Computed values

## Na6ZnSn2 in C2/m, -1.6% biaxial strain in the (010) plane
PET-OMat-S (machine-learned potential) results
volume: 28.2 Å³ per atom
observed: unstrained Na6ZnSn2 (C2/m): volume = 28.26 Å³/atom (293 K, diffraction)

## ordered CuCl0.2Br0.8 in I4/mmm
DFT (PBE) results
volume: 19.3 Å³ per atom